{"compound": "LuO(NO3)", "space_group": "Pcca", "method": "r2SCAN+D4", "density ρ [g/cm^3]": 6.30}
{"compound": "Ta2O3Cl4", "space_group": "C2/m", "method": "r2SCAN+D4", "magnetic moment [μB/atom]": 0.00}
{"compound": "LuGeSi", "space_group": "I4₁/amd, tetragonal", "method": "DFT (PBE)", "heat of formation [eV/atom]": -0.53}
{"compound": "LaCo₈Si₅", "space_group": "I4/mcm, tetragonal", "method": "r2SCAN meta-GGA", "mean atomic volume [Å3/atom]": 12.5}
{"compound": "Lu2Pt2Pb", "space_group": "P4/mbm", "method": "r2SCAN meta-GGA", "calculated electronic band gap [eV]": 0.00}
{"compound": "calcium tungstate", "space_group": "I4₁/a, tetragonal", "experiment": "density = 6.1 g/cm³ (scheelite, single crystal)", "method": "r2SCAN meta-GGA", "density ρ [g/cm^3]": 6.14, "energy relative to competing phases [meV/atom]": -135, "energy of cohesion [eV/atom]": 6.44}
{"compound": "dirhodium phosphide", "space_group": "Fm3̄m, cubic", "experiment": "volume = 13.90 Å³/atom (diffraction)", "method": "r2SCAN meta-GGA", "mean atomic volume [Å3/atom]": 13.9}
{"compound": "YbUO₄", "space_group": "P4/mbm, tetragonal", "method": "r2SCAN meta-GGA", "magnetic moment [μB/atom]": 0.00}
{"compound": "Hf₂Pd", "space_group": "I4/mmm, tetragonal", "method": "r2SCAN meta-GGA", "density ρ [g/cm^3]": 13.31, "energy relative to competing phases [meV/atom]": -59, "energy of cohesion [eV/atom]": 6.12, "N(EF) [per eV per atom]": 0.58}
{"compound": "Gd2ZrPt5Se", "space_group": "I4/mmm", "method": "r2SCAN meta-GGA", "density ρ [g/cm^3]": 13.83, "energy relative to competing phases [meV/atom]": -8, "energy of cohesion [eV/atom]": 6.31, "N(EF) [per eV per atom]": 0.31}
{"compound": "copper zinc silicon sulfide", "space_group": "Pmn2₁, orthorhombic", "method": "DD-RSH-CAM with spin-orbit coupling", "calculated smallest vertical gap relative to the band gap Eg, both from DD-RSH-CAM [eV]": 0.00}
{"compound": "CsTlF₃", "space_group": "Fm3̄m, cubic", "method": "r2SCAN meta-GGA", "bulk elastic modulus [GPa]": 36}
{"compound": "TmAu₃", "space_group": "I4/mmm, tetragonal", "experiment": "TmAu3 (Pmmn): volume = 18.83 Å³/atom (diffraction)", "method": "DFT (PBE)", "mean atomic volume [Å3/atom]": 19.7}
{"compound": "CoNiGe", "space_group": "P6₃/mmc, hexagonal", "method": "r2SCAN meta-GGA", "mean atomic volume [Å3/atom]": 11.6}
{"compound": "chromium arsenate", "space_group": "P2₁/c, monoclinic", "method": "DFT (PBE)", "mean atomic volume [Å3/atom]": 9.9}
{"compound": "Sb₄SeS₅", "space_group": "P1, triclinic", "method": "HSE06 hybrid DFT", "calculated minimum direct energy gap [eV]": 2.08}